Computed values

formula; space group; system; expt.; method; remark; result
In2TeSe; Pmn21; sheet, 2 layers; -; rev-vdW-DF2; -; effective mass of electrons 0.14 m₀
CdI2-type HfSe₂; -; ultrathin sheet, 1 layer; bulk HfSe2 (1T, P-3m1): smallest direct gap 2.02 eV (reflectivity); GGA-PBE; -; calculated minimum direct energy gap 1.456 eV
hexagonal MoP; -; P-site Se (Se_P), under -0.8% of biaxial strain in the (0001) plane, 5.56% Se; -; GGA-PBE; -; "unit-cell edge length a 3.215 Å; unit-cell parameter c 3.221 Å; ⟨d⟩ from the doped site to its 6 NNs 2.509 Å; relative change in volume per atom 0.378 %"
Ag₂LiCl₂Br(112̄0) slab; No. 156; 5.8 Å film; -; GGA-PBEsol; -; γ_surf 0.11 J m-2
Ga₃AlPSb₃; No. 8; -; -; PET-OMat-S (machine-learned potential); -; formation energy per atom -0.19 eV per atom
Al₂CTe(112̄0) slab; No. 160; 5.5 Å film; -; GGA-PBE; -; ionization potential 4.36 eV
B1 PbS(001) slab; -; 15.1 Å film; PbS (Fm-3m): ionisation energy 5 eV (photoemission threshold); GGA-PBE; -; ionization potential 4.40 eV
TaNbCN(112̄0) slab; No. 156; 4.5 Å film; -; LDA; -; workfunction 3.84 eV
Sr₂HfZrO₆; No. 87; -; -; GGA-PBEsol; -; formation energy per atom -3.39 eV per atom
MgZnSnO₄; No. 74; -; -; rigid-ion Morse (force field); -; cell volume per atom 11.4 Å³ per atom
PbGeCl₆; No. 149; -; -; PBE+D3(BJ); -; cell volume per atom 30.3 Å³ per atom
TaNbC₂(110) slab; No. 123; 4.4 Å film; -; LDA; -; workfunction 3.71 eV
LaNi2B2C; I4/mmm; -; -; GGA-PBEsol; -; formation energy per atom -0.47 eV per atom
BiSc₃Se₂Te₃S; -; ultrathin sheet; -; LDA; doubtful; electron affinity 5.32 eV
Sn₃GeTe₂Se₂; No. 8; -; -; GGA-PBEsol; -; formation energy per atom -0.29 eV per atom
InAl2P3; P3m1; sheet, 1 layer; -; rVV10; -; energy of cleavage 0.91 J m-2
InAlN₂(112̄0) slab; No. 166; 6.2 Å film; -; HSEsol; -; ionization potential 5.02 eV
MnCoP(010) slab; No. 62; 5.1 Å film; -; GGA-PBEsol; -; max. atomic spin moment m_s 3.112 μ_B
Ni(001) slab; -; 5.3 Å film; work function 5.22 eV ((001) face); GGA-PBE; -; workfunction 4.89 eV
NbS2Cl2; C2/m; sheet, 2 layers; -; HSE; doubtful: the step to a band edge, which was taken from another method's bands, may not hold here; calculated minimum direct energy gap 2.517 eV
Sc₂InN₃(101̄0) slab; No. 164; 11.2 Å film; -; MACE-MPA-0 (machine-learned potential); -; γ_surf 2.28 J m-2
zinc-blende CdSe; F-43m; neutral Cd vacancy, 32-atom cell, Se-rich; -; MACE-MPA-0 (machine-learned potential); -; defect formation energy 0.68 eV
TiN; No. 139; neutral Ti-site vacancy (V_Ti), under -1% of biaxial strain in the (001) plane, 32-atom cell; -; GGA-PBEsol; -; density of electronic states g(E) within roughly 0.4 eV on either side of the Fermi level 0.402 states/eV per atom
YAl2InN4; Cmmm; -; -; HSE; doubtful: it includes the strain energy of another functional's geometry; YAl₃N₄–YIn₃N₄ mixing energy (Cmmm endmembers as reference) 209.1 meV/atom